Calculated properties

Formula	Space group	Case	Functional	Result	measured
ordered Hf$_{0.4}$Zr$_{0.4}$Ti$_{0.2}$N	#160	-	r2SCAN+rVV10	density of states within about 0.4 eV of the Fermi energy 0.319 states/eV per atom	-
SnZrTe$_{4}$	#156	point defect $\mathrm{V_{Zr}}$[0], supercell of 24 atoms	PBE	density of states within about 0.4 eV of the Fermi energy 0.442 states/eV per atom	-
huebnerite manganese tungsten oxide (001) surface	-	7.5 Å thick	PBEsol	ionization potential 5.3 eV	-
hexagonal lanthanum sesquioxide (0001) surface	#164	18.1 Å thick	PBE	conduction band minimum below the vacuum level 1.4 eV	La2O3 (P-3m1): electron affinity = 1.9 eV
ordered Sc$_{0.5}$Ga$_{0.5}$N	#166	-	PBEsol	lattice constant a 3.105 angstrom; unit cell dimension c 14.75 angstrom; volumetric mass density 5.771 g/cm^3; mean nearest-neighbour distance 2.161 angstrom; shortest interatomic distance 2.149 angstrom	-
BiSI	Pnma	(010) surface, 8.3 Å film	PBE	conduction band minimum below the vacuum level 3.8 eV	BiSI (Pnma): electron affinity = 4.3 eV (film, nanostructure, UPS ionisation energy minus optical gap)
ε-titanium(II) oxide (10$\bar{1}$0) surface	-	15.6 Å thick	LDA	vacuum work function 3.9 eV	TiO (phase not stated): work function = 4.7 eV (photoemission spectroscopy)
ordered Ga$_{0.5}$Sc$_{1.5}$BN$_{3}$	#8	-	PBE	mean nearest-neighbour (NN) distance of scandium for a coordination number of 4 2.103 angstrom	-